First-principles data

| crystal | symmetry | theory | remark | result | measured |
|---|---|---|---|---|---|
| alpha-aluminium | - | RPBE | - | second-order elastic constant C$_{44}$ 38.36 GPa; ν (Hill average) 0.304; longitudinal wave velocity of the polycrystalline aggregate 6.838 km/s; shear sound speed (polycrystalline) 3.631 km/s; Debye temperature from elastic constants 476.4 K | C44 = 28.5 GPa (single crystal, 293 K, ultrasonic), Poisson's ratio = 0.33 (cast), longitudinal speed of sound = 6320 m/s (acoustic wave velocities), transverse speed of sound = 3.04 km/s (298 K), Debye temperature = 375 K |
| MgCdZn$_{4}$O$_{6}$ | #156 | MACE-MPA-0 (machine-learned potential) | - | second-order elastic constant C$_{44}$ 28.06 GPa | - |
| In$_{2}$TeSe | #160 | PBE+D3(BJ) | - | second-order elastic constant C$_{44}$ 9.91 GPa; ν (Hill average) 0.275 | - |
| Cd3ZnSeTe3 | R3m | Stillinger-Weber (force field) | - | second-order elastic constant C$_{44}$ 21.11 GPa; ν (Hill average) 0.296; longitudinal wave velocity of the polycrystalline aggregate 3.713 km/s; shear sound speed (polycrystalline) 2.000 km/s; Debye temperature from elastic constants 211.8 K | - |
| HfZr$_{4}$O$_{10}$ | #166 | MACE-MPA-0 (machine-learned potential) | - | second-order elastic constant C$_{44}$ 157.4 GPa; ν (Hill average) 0.337; longitudinal wave velocity of the polycrystalline aggregate 7.118 km/s; shear sound speed (polycrystalline) 3.533 km/s; Debye temperature from elastic constants 525.7 K | - |
| Mn$_{2}$Co$_{4}$GaSi | #166 | MACE-MPA-0 (machine-learned potential) | - | second-order elastic constant C$_{44}$ 86.70 GPa; ν (Hill average) 0.270; longitudinal wave velocity of the polycrystalline aggregate 6.306 km/s; shear sound speed (polycrystalline) 3.541 km/s; Debye temperature from elastic constants 521.1 K | - |
| MoGeSi | #107 | PBE | - | second-order elastic constant C$_{44}$ 162.3 GPa; mean carrier speed at the Fermi energy 4.236 10⁵ m/s | - |
| CdCu$_{2}$O$_{3}$ | #156 | MACE-MPA-0 (machine-learned potential) | - | second-order elastic constant C$_{44}$ 8.43 GPa | - |
| Ti$_{2}$NbCN$_{2}$ | #156 | SevenNet-l3i5 (machine-learned potential) | - | second-order elastic constant C$_{44}$ 159.9 GPa; ν (Hill average) 0.288; longitudinal wave velocity of the polycrystalline aggregate 8.786 km/s; shear sound speed (polycrystalline) 4.791 km/s; Debye temperature from elastic constants 731.9 K | - |
| MgGeN2 | P3m1 | RPBE | doubtful | second-order elastic constant C$_{44}$ 51.59 GPa; ν (Hill average) 0.268; longitudinal wave velocity of the polycrystalline aggregate 6.909 km/s; shear sound speed (polycrystalline) 3.887 km/s; Debye temperature from elastic constants 548.8 K | - |
| Pd$_{3}$Ni$_{3}$Mn$_{2}$N$_{2}$ | #99 | MACE-MPA-0 (machine-learned potential) | - | second-order elastic constant C$_{44}$ 39.62 GPa | - |
| HgCdSeTe | #156 | Stillinger-Weber (force field) | - | second-order elastic constant C$_{44}$ 18.58 GPa; ν (Hill average) 0.310; longitudinal wave velocity of the polycrystalline aggregate 3.244 km/s; shear sound speed (polycrystalline) 1.701 km/s; Debye temperature from elastic constants 181.0 K | - |
| V$_{2}$ZnAl | #123 | SevenNet-l3i5 (machine-learned potential) | - | second-order elastic constant C$_{44}$ 90.33 GPa; ν (Hill average) 0.390; longitudinal wave velocity of the polycrystalline aggregate 6.153 km/s; shear sound speed (polycrystalline) 2.617 km/s; Debye temperature from elastic constants 364.3 K | - |
| CaHgGeSe$_{3}$ | #174 | PBE | - | second-order elastic constant C$_{44}$ 3.08 GPa | - |
| Ca$_{3}$Ag$_{3}$PSb$_{2}$ | #174 | PBEsol | doubtful | second-order elastic constant C$_{44}$ 42.41 GPa; ν (Hill average) 0.261; longitudinal wave velocity of the polycrystalline aggregate 4.388 km/s; shear sound speed (polycrystalline) 2.495 km/s; Debye temperature from elastic constants 294.0 K | - |
| wurtzite indium(III) nitride | - | GFN1-xTB (tight binding) | - | second-order elastic constant C$_{44}$ 22.84 GPa; ν (Hill average) 0.335; empirically predicted hardness H$_{V}$ 4.312 GPa; longitudinal wave velocity of the polycrystalline aggregate 4.326 km/s; shear sound speed (polycrystalline) 2.156 km/s; Debye temperature from elastic constants 277.9 K | Vickers hardness = 11.2 GPa, Debye temperature = 660 K (calorimetric, fit over narrow temperature range, heat capacity Debye fit); InN (P63mc): C44 = 55 GPa (film, grazing-incidence inelastic x-ray scattering) |
| NaLiTa2O6 | R3 | MACE-MPA-0 (machine-learned potential) | - | second-order elastic constant C$_{44}$ 19.69 GPa; ν (Hill average) 0.281; longitudinal wave velocity of the polycrystalline aggregate 4.297 km/s; shear sound speed (polycrystalline) 2.371 km/s; Debye temperature from elastic constants 338.7 K | - |
| Ta$_{5}$P$_{6}$ | #193 | PET-OMAD-S (machine-learned potential) | - | second-order elastic constant C$_{44}$ 106.2 GPa | - |
| NiCoB2 | I-4m2 | PET-OMat-S (machine-learned potential) | - | second-order elastic constant C$_{44}$ 130.0 GPa; ν (Hill average) 0.311; longitudinal wave velocity of the polycrystalline aggregate 7.694 km/s; shear sound speed (polycrystalline) 4.026 km/s; Debye temperature from elastic constants 672.5 K | - |
| Li$_{2}$MgBi | #123 | PET-OMAD-S (machine-learned potential) | - | second-order elastic constant C$_{44}$ 26.34 GPa; ν (Hill average) 0.150; longitudinal wave velocity of the polycrystalline aggregate 3.694 km/s; shear sound speed (polycrystalline) 2.371 km/s; Debye temperature from elastic constants 283.3 K | - |
| Mg$_{2}$BePAs | #156 | PET-OMAD-S (machine-learned potential) | - | second-order elastic constant C$_{44}$ 27.78 GPa | - |
| AuAl$_{5}$S$_{8}$ | #216 | PBE+D4 | - | second-order elastic constant C$_{44}$ 50.54 GPa; ν (Hill average) 0.334; longitudinal wave velocity of the polycrystalline aggregate 6.108 km/s; shear sound speed (polycrystalline) 3.049 km/s; Debye temperature from elastic constants 387.8 K | - |
| ferroelectric lithium metatantalate | - | r²SCAN | - | second-order elastic constant C$_{44}$ 95.82 GPa; ν (Hill average) 0.218; longitudinal wave velocity of the polycrystalline aggregate 5.884 km/s; shear sound speed (polycrystalline) 3.535 km/s; Debye temperature from elastic constants 531.4 K | C44 = 96.8 GPa (single crystal, 298 K), Poisson's ratio = 0.207 (trigonal, 298 K, Hill average of measured adiabatic single-crystal elastic constants), longitudinal speed of sound = 6.16 km/s, transverse speed of sound = 3.514 km/s (trigonal, 298 K, Hill average of measured adiabatic single-crystal elastic constants), Debye temperature = 452 K (diffraction, tantalum-rich crystal, X-ray Debye-Waller factor) |
| ZrSi$_{3}$C$_{2}$Ge$_{2}$ | #156 | PET-MAD-S 1.6 (machine-learned potential) | - | second-order elastic constant C$_{44}$ 19.72 GPa | - |
| B$_{2}$NP | #187 | LDA | doubtful | second-order elastic constant C$_{44}$ 10.66 GPa; ν (Hill average) 0.289 | - |
| Sc$_{2}$YN$_{3}$ | #164 | PBE | - | second-order elastic constant C$_{44}$ 134.7 GPa; ν (Hill average) 0.199; longitudinal wave velocity of the polycrystalline aggregate 8.655 km/s; shear sound speed (polycrystalline) 5.306 km/s; Debye temperature from elastic constants 749.7 K | - |
| NiCrO$_{3}$ | #146 | PET-OMat-S (machine-learned potential) | doubtful | second-order elastic constant C$_{44}$ 74.90 GPa; ν (Hill average) 0.325; longitudinal wave velocity of the polycrystalline aggregate 7.213 km/s; shear sound speed (polycrystalline) 3.675 km/s; Debye temperature from elastic constants 570.2 K | - |
| InGaAlSb$_{3}$ | #156 | PET-MAD-S 1.6+D3(BJ) (machine-learned potential) | - | second-order elastic constant C$_{44}$ 20.82 GPa; ν (Hill average) 0.288; empirically predicted hardness H$_{V}$ 3.600 GPa; longitudinal wave velocity of the polycrystalline aggregate 3.919 km/s; shear sound speed (polycrystalline) 2.138 km/s; Debye temperature from elastic constants 226.9 K | - |
| Zr$_{3}$CN$_{2}$ | #164 | SevenNet-0 (machine-learned potential) | - | second-order elastic constant C$_{44}$ 125.6 GPa | - |
| AgNiAl$_{2}$ | #187 | PET-OMat-S (machine-learned potential) | - | second-order elastic constant C$_{44}$ 44.48 GPa; ν (Hill average) 0.319; longitudinal wave velocity of the polycrystalline aggregate 4.881 km/s; shear sound speed (polycrystalline) 2.517 km/s; Debye temperature from elastic constants 343.2 K | - |
| Li$_{2}$TaAsO$_{6}$ | #148 | PET-OMAD-S (machine-learned potential) | - | second-order elastic constant C$_{44}$ 130.7 GPa; ν (Hill average) 0.232; longitudinal wave velocity of the polycrystalline aggregate 6.998 km/s; shear sound speed (polycrystalline) 4.136 km/s; Debye temperature from elastic constants 639.4 K | - |
| Bi$_{5}$AsSe$_{3}$Te$_{3}$ | #156 | SevenNet-0+D3(BJ) (machine-learned potential) | - | second-order elastic constant C$_{44}$ 12.69 GPa | - |